compound	symmetry	system	theory	remark	result	measured
monoclinic ordered In₀.₇₅Ga₀.₂₅Sb₀.₂₅As₀.₇₅	Pm	-2.25% biaxial strain in the (001) plane, other dimensions held	PBE+D3	-	energy relative to the unstrained cell 11.62 meV/atom; mean in-plane stress, positive in tension -2.940 GPa	-
trigonal MgZn₂O₃	P3m1	P3m1 order with 33% unlike pairs	PBE0	doubtful: it includes the strain energy of another functional's geometry	energy relative to the P3m1 order with 17% unlike pairs -2.275 meV/atom	-
monoclinic MnPS₃	C2/m	+1.5% uniaxial strain along [010]	LDA+U	-	largest spin moment on one atom 4.348 μB	unstrained MnPS3 (monoclinic layered, antiferromagnetic, C2/m): ordered moment 4.43 μB (for Mn, neutron powder diffraction)
monoclinic ordered Sn₀.₂₅Ge₀.₇₅O₂	C2/m	on the lattice of SnSi3O8	SCAN	-	calculated band gap 3.47 eV	-
ReSeTe	-	2D sheet	PBEsol	doubtful	work function 4.09 eV	-
rhombohedral PtCu₅Al₂	R-3m	-	PET-OMAD-S (machine-learned potential)	without LO-TO splitting	top optical phonon 290 cm-1	-
trigonal Se	-	-4.5% uniaxial strain along [1-100]	PBE+D3(BJ)	-	lattice constant a 3.941 Å; lattice constant c 5.176 Å; density 5.483 g/cm³; mean distance to the nearest neighbour 2.448 Å; shortest distance from Se to its first shell of neighbours 2.448 Å; longest distance from Se to its first shell of neighbours 2.461 Å	unstrained Se (hexagonal (metallic), P3121): density 4.79 g/cm³; unstrained Se (γ, P3121): a = 4.36, c = 4.96 Å
WMo₂S₆	-	2D sheet	HSE06@PBE	-	calculated smallest direct gap 2.430 eV	-
BiOI	-	2D sheet, +2% uniaxial strain along a shortest lattice vector	RPBE	-	electron affinity 4.48 eV	-
hexagonal ordered InGa₀.₅Al₀.₅O₃	P-6m2	-	PBEsol	-	calculated smallest direct gap 2.107 eV	-
LiSbO2	P4mm	+1.6% uniaxial strain along [110]	rev-vdW-DF2	-	lowest optical phonon at the zone centre (negative if imaginary) 237.5 cm⁻¹	-
tetragonal Ag₂CuAl₉	P4/mmm	-	PET-OMat-S (machine-learned potential)	-	elastic constant C44 2.84 GPa; Poisson's ratio (Hill average) 0.456; longitudinal speed of sound in a polycrystal 4.437 km/s; transverse speed of sound in a polycrystal 1.259 km/s; elastic Debye temperature 168.6 K	-
trigonal Pt₂MnSe₃	P-3m1	on the lattice of Pt2HgSe3	r2SCAN	-	net moment 0.82 μB/atom	-
rhombohedral NaErS₂	R-3m	-	LDA	-	net moment 0.75 μB/atom	-
CdZn5S6	P3m1	at 1.5 GPa	r2SCAN	-	change in volume -1.898 %	-
hexagonal-diamond Ge	P6₃/mmc	+2.4% biaxial strain in the (10-10) plane	PBEsol	-	energy relative to the unstrained cell 12.71 meV/atom; mean in-plane stress, positive in tension 3.536 GPa	-
KCrSSe	R3m	-	PBE	-	energy of formation -0.88 eV/atom	-
tetragonal LaZn₂AlAs	P4/nmm	on the lattice of LaZn2InAs	PBE	-	mean distance to the nearest neighbour 2.755 Å; mean distance from the Al site to its 5 nearest neighbours 2.648 Å	-
orthorhombic ordered MgSnS₀.₅Te₁.₅	Pmmm	+4.5% biaxial strain in the (001) plane	PBEsol	-	longest distance from S to its first shell of neighbours 3.177 Å; strain normal to the (001) plane -2.847 %	-
orthorhombic LiGe₃P₃	Pmc2₁	-	PBE	-	volume 21.1 Å³/atom	-
AgAuCu3Al5	Cm	-3% biaxial strain in the (100) plane	PBE	-	density of states within about 0.2 eV of the Fermi level 0.223 states/eV per atom; energy relative to the unstrained cell 18.16 meV/atom; mean in-plane stress, positive in tension -6.441 GPa	-
tetragonal La₄MnFe₃Si₄	P-4m2	-	PBE	doubtful	volume 20.5 Å³/atom	-
monoclinic Sn₂Ge₅Se₇	C2/m	-	WC	-	energy of formation -0.33 eV/atom	-
Ta3N5	Cmcm	-1.6% biaxial strain in the (001) plane	PET-OMat-S (machine-learned potential)	-	volume 12.8 Å³/atom	unstrained Ta3N5 (Cmcm): volume 12.82 Å³/atom (diffraction)
MnPtTe2	P-3m1	-	RPBE	-	calculated band gap 0.00 eV	-
rhombohedral CuCo₂Ni	R-3m	-	EAM (force field)	-	bulk modulus 161 GPa	-
orthorhombic ordered Ba₀.₅Sr₀.₅ZrO₃	Imm2	+2.4% uniaxial strain along [001]	PBE	-	volume 14.8 Å³/atom	-
triclinic CsRb₂MnF₆	P-1	-	PBE+U	-	volume 20.9 Å³/atom	-
rhombohedral ordered Si₂.₅Sn₀.₅C₂	R3m	at 15 GPa	MACE-MPA-0 (machine-learned potential)	-	volume 11.7 Å³/atom	-
trigonal MoTaC₂	P-3m1	-	MACE-MPA-0 (machine-learned potential)	-	shear modulus (Hill average) 176.2 GPa; Young's modulus (Hill average) 461.7 GPa; elastic constant C11 609.1 GPa; elastic constant C12 252.6 GPa; elastic constant C13 309.7 GPa; elastic constant C33 716.2 GPa	-
monoclinic Ge₉C	Cm	+3% biaxial strain in the (010) plane	PBEsol	-	calculated band gap 0.00 eV	-
rhombohedral HfZr₃CN₃	R3m	+1.2% biaxial strain in the (0001) plane	PBE	-	calculated band gap 0.00 eV	-